Computed values

compound, space group, case, experimental value, method, remark, maximum zone-center phonon frequency (no LO-TO splitting) [cm⁻¹]
Zr2S2SeTe, P3m1, -, -, r2SCAN+D3(BJ), without LO-TO splitting, 322
WC-type MoP, -, "+2% biaxial strain in (11-20), no Poisson relaxation", "unstrained MoP (P-6m2): highest zone-centre phonon = 409 cm⁻¹ (single crystal, Raman at room temperature)", PET-OMat-S (machine-learned potential), without LO-TO splitting, 379
In4Sb3P, Cm, -, -, SevenNet-l3i5 (machine-learned potential), without LO-TO splitting, 282
Hf2SnS4TeSe, Cm, +2.25% shear strain between [100] and [010], -, r2SCAN+D3(BJ), without LO-TO splitting, 319
Ba3GaO, Pm-3m, -, -, HSE06, without LO-TO splitting, 161
cubic Laves phase NbCo2, -, +1% axial strain in the [111] direction, -, r2SCAN, without LO-TO splitting, 356
MnP-type NiSi, Pnma, +2% uniaxial strain along [100], "NiSi (Pnma): highest zone-centre phonon = 398 cm⁻¹ (film, Raman scattering at room temperature)", SevenNet-l3i5 (machine-learned potential), without LO-TO splitting, 356
LaZr2Ir2, I4/mmm, at 2 GPa, -, r2SCAN, without LO-TO splitting, 231
PdNO2Cl6, Cmmm, under an applied pressure of 1.5 GPa, -, r2SCAN+D3(BJ), without LO-TO splitting, 2392
BaPdSiGe2, I4mm, under biaxial strain of +3% in the (100) plane, -, MACE-MPA-0 (machine-learned potential), without LO-TO splitting, 237
BaPt4O8, R-3m, -, -, PBEsol, without LO-TO splitting, 525
Ga4C3, R-3m, under biaxial strain of -1.6% in the (0001) plane, -, PBEsol, without LO-TO splitting, 677
YSH, P63/mmc, -, -, PET-OMat-S (machine-learned potential), without LO-TO splitting, 1166
monoclinic CaC2-III, -, -, CaC2 (I4/mmm): highest zone-centre phonon = 1858 cm⁻¹ (Raman), PET-MAD-S 1.6+D3(BJ) (machine-learned potential), without LO-TO splitting, 1929
Rb2NaCaF6, Fm-3m, under an applied pressure of 12 GPa, -, PET-OMAD-S (machine-learned potential), without LO-TO splitting, 573
CGe2Si5, P3m1, -, -, r2SCAN, without LO-TO splitting, 636
KYIn2I5Cl, P1, -, -, PET-MAD-S 1.6 (machine-learned potential), without LO-TO splitting, 250
HfTiSSe3, P3m1, under an applied pressure of 1.5 GPa, -, rVV10, without LO-TO splitting, 311
MgYCu2, Fm-3m, -, -, SevenNet-l3i5 (machine-learned potential), without LO-TO splitting, 215
AgNiP, P-6m2, -, -, SevenNet-0 (machine-learned potential), doubtful: it relaxed to a cell whose proportions differ from the given one's by over 8%; without LO-TO splitting, 402
CaMgZnAl, F-43m, under an applied pressure of 1.5 GPa, -, PET-OMAD-S (machine-learned potential), without LO-TO splitting, 267
Pd2AgAu, P2/m, -, -, PBEsol, without LO-TO splitting, 208
NaFeS3, R-3, +2% biaxial strain in the (0001) plane, -, r2SCAN, without LO-TO splitting, 399
ZrSn3S8, R-3m, same cell size and shape as ZrSn3Se8, -, rVV10, without LO-TO splitting, 283